First-principles data

[hybrid DFT (HSE06)] (100)-oriented defect chalcopyrite mercury gallium sulfide surface (I-4, #82), terminated by half a plane of S, with half a plane of S and HgGa2 beneath, from the bulk band edges: ionization potential = 7.54 eV
[hybrid DFT (HSE06)] (11-1)-oriented Rb8ZrMo6O24 surface (C2/m, #12), terminated by half a plane of O, with O beneath, from the bulk band edges: ionization potential = 6.93 eV
[r2SCAN+rVV10] (21-34)-oriented SrCaSeS surface (R3m, #160), SrCaSeS-terminated, with SrCaSeS beneath, from the bulk band edges: ionization potential = 4.83 eV
[DFT (r2SCAN)] LuTaO4 (lutetium orthotantalate) (I4_1/a, #88), (112) facet, O-terminated, with 2 O, O and Lu2Ta2 beneath, from the bulk band edges: ionization potential = 7.29 eV
[DFT (r2SCAN)] Gd2WO6 (P212121), (010) surface, ending in Gd over O, from the bulk band edges: ionization potential = 6.97 eV
[hybrid DFT (HSE06)] SrBi2B4O10 (P-1), (01-1) surface, ending in O over O and Bi, from the bulk band edges: ionization potential = 7.16 eV
[hybrid DFT (HSE06)] (110)-oriented Ba2(O2)F2 surface (C2/m, #12), BaF-terminated, with O beneath, from the bulk band edges: ionization potential = 3.66 eV
[hybrid DFT (HSE06)] As2SeS2 (P21/c), (101) surface, ending in half a plane of As2S2 over AsSeS, from the bulk band edges: ionization potential = 5.89 eV
[r2SCAN+rVV10] Mg2TeSe (Cm), (30-1) surface, ending in Mg over Mg2Te2Se2, from the bulk band edges: ionization potential = 6.03 eV
[DFT (r2SCAN)] (010)-oriented m-lanthanum orthoniobate surface, terminated by 2 O, with La beneath, from the bulk band edges: ionization potential = 7.15 eV
[hybrid DFT (HSE06)] Bi2In4S9 (P21/m), (100) surface, ending in BiS3 over BiIn, from the bulk band edges: ionization potential = 7.08 eV
[hybrid DFT (HSE06)] Sr7GeN6 (Pbcn), (100) surface, ending in Sr over Sr and N, from the bulk band edges: ionization potential = 2.22 eV
[DFT (r2SCAN)] Pb2O(SO4) (C2/m), (110) surface, ending in Pb over O, from the bulk band edges: ionization potential = 5.71 eV
[DFT (r2SCAN)] (0001)-oriented glaserite-type Cs3NaMo2O8 surface, terminated by half a plane of Na, with Cs beneath, from the bulk band edges: ionization potential = 5.29 eV
[hybrid DFT (HSE06)] (110)-oriented Zn2GaPN4 surface (I-4, #82), terminated by half a plane of ZnGa, with N beneath, from the bulk band edges: ionization potential = 6.57 eV
[r2SCAN+rVV10] (011)-oriented monoclinic caesium tin chloride surface, Cl-terminated, with Sn, Cl and Sn beneath, from the bulk band edges: ionization potential = 6.22 eV [measured: CsSnCl3 (Pm-3m): ionisation energy = 6.44 eV (film, UPS aligned with DFT DOS)]